| Crystal | Space group | Case | Method | Remark | Result | measured |
|---|---|---|---|---|---|---|
| B1 MgO | - | (1 0 0) slab | r²SCAN | - | surface formation energy 1.09 J/m2 | surface energy 1.2 J/m² (NaCl structure, (100) face, cleavage) |
| tetragonal LaMg₂Ga₂ | P4/mmm | - | r²SCAN | - | density 4.71 g cm⁻³; energy relative to competing phases 38 meV/atom; cohesive energy (E_coh) 3.09 eV/atom; Fermi-level density of states 0.49 per eV per atom | - |
| cubic LiSc₂Os | Fm3̄m | (3 3 1) slab | r²SCAN | - | surface formation energy 1.50 J/m2 | - |
| AlB2-type ZrB₂ | P6/mmm | (101̄1) slab | r2SCAN+rVV10 | - | surface formation energy 3.22 J/m2 | - |
| hexagonal Tl₃PO₄ | P6₃ | - | r²SCAN | - | Wulff shape elongation 1.85; Wulff shape flatness 1; area-averaged γ of the equilibrium crystal shape (ECS) 0.20 J/m2; formation energy of a 5 nm nanoparticle -1.646 eV/atom; sphericity of the Wulff shape 0.88 | - |
| cubic Ca₁₅MnS₁₆ | Im3̄m | - | r²SCAN | the magnetic order is undecided | maximum local magnetic moment 4.52 μ_B; μ_0M 0.08 T; ferromagnetic stabilization energy relative to the lowest competing magnetic order 0.0 meV per magnetic atom | - |
| ZB InP | - | N at an interstitial site (Nᵢ) | r2SCAN, against HSE06's band edges | - | donor ionisation energy (E_C − E_D) 0.89 eV; E_A − E_V 1.19 eV; depth of the defect's deepest level from the nearer band edge 0.46 eV | - |
| rock salt CaS | Fm3̄m | - | r²SCAN | - | shear elastic modulus 43 GPa; modulus of elasticity in tension 105 GPa | - |
| CsCl-type ScAu | - | - | r²SCAN | - | magnetic moment per atom 0.00 μ_B/atom | - |
| tetragonal LiSn₃ | I4/mmm | (1 1 0) slab | r2SCAN+rVV10 | - | vacuum work function 3.87 eV | - |
| Ba2AgO2Br | R-3m | (10-17) surface | r2SCAN+rVV10 | - | surface formation energy 0.55 J/m2 | - |
| Ca15PdS16 | Im-3m | - | r²SCAN | - | maximum local magnetic moment 1.09 μ_B; μ_0M 0.00 T; ferromagnetic stabilization energy relative to the lowest competing magnetic order -6 meV per magnetic atom | - |
| Zr2Ir2Zn | Immm | (101) surface | r²SCAN | - | surface formation energy 1.83 J/m2 | - |
| β-Ga₂O₃ | - | - | QSGW with the vertex | - | vertex-corrected QSGW band gap 5.75 eV; lowest direct QP bandgap (QSGW incl. vertex correction) 5.79 eV | band gap 4.9 eV (direct), smallest direct gap 4.9 eV (β, ARPES) |
| Sc2Au | Pnma | - | LDA | - | shear elastic modulus 32 GPa; modulus of elasticity in tension 87 GPa | - |
| cubic Sc₃AlO | Pm3̄m | (2 1 1) slab | r2SCAN+rVV10 | - | surface formation energy 1.73 J/m2 | - |
| cubic LiIrIn₂ | Fm3̄m | - | r²SCAN | - | cell volume per atom 17.0 Å³/atom | volume 16.88 Å³/atom (diffraction) |
| cubic Ga₂₇As₂₆Te | F4̄3m | - | r²SCAN | - | K_0 65 GPa | - |
| cubic Si₃₁Bi | I4̄3m | - | HSE06 | - | calculated bandgap energy 0.00 eV | - |
| cubic Au₂ZrAl | Fm3̄m | - | r2SCAN+rVV10 | - | shear elastic modulus 21 GPa; modulus of elasticity in tension 61 GPa | - |
| cubic Zn₁₆S₁₅F | I4̄3m | (3 2 1) slab | r²SCAN | perhaps lowered by a distortion | surface formation energy 0.59 J/m2 | - |
| cubic Ga₂₇As₂₆Se | F4̄3m | - | r²SCAN | - | density 5.24 g cm⁻³; energy relative to competing phases 21 meV/atom; cohesive energy (E_coh) 3.29 eV/atom; Fermi-level density of states 0.09 per eV per atom | - |
| cubic Zn₁₆SbS₁₅ | I4̄3m | no spin | r²SCAN | - | density 4.27 g cm⁻³; cohesive energy (E_coh) 3.07 eV/atom; Fermi-level density of states 0.342 per eV per atom | - |
| tetragonal La₂SnTe | P4/mmm | - | r2SCAN+rVV10 | - | magnetic moment per atom 0.00 μ_B/atom | - |
| ZrAu2Zn | Fm-3m | (211) surface | r2SCAN+rVV10 | - | vacuum work function 4.24 eV | - |
| cubic HfSi₃₁ | I4̄3m | - | r²SCAN | - | E_form 0.07 eV/atom | - |
| Cu26Au | Fm-3m | - | r²SCAN | - | E_form 0.00 eV/atom | - |
| trigonal YGeBr | P3̄m1 | - | r2SCAN+D4 | - | cell volume per atom 26.7 Å³/atom | - |
| LaRhIn2 | Cmcm | (010) surface | r2SCAN+rVV10 | - | surface formation energy 1.14 J/m2 | - |
| cubic Mg₂₆NiO₂₇ | Fm3̄m | - | r²SCAN | - | cell volume per atom 9.2 Å³/atom | - |
| tetragonal Ca₁₅NiS₁₆ | I4/mmm | no spin | r²SCAN | - | calculated bandgap energy 0.00 eV | - |
| tetragonal LaMg₂Si₂ | P4/mmm | - | r²SCAN | - | magnetic moment per atom 0.00 μ_B/atom | - |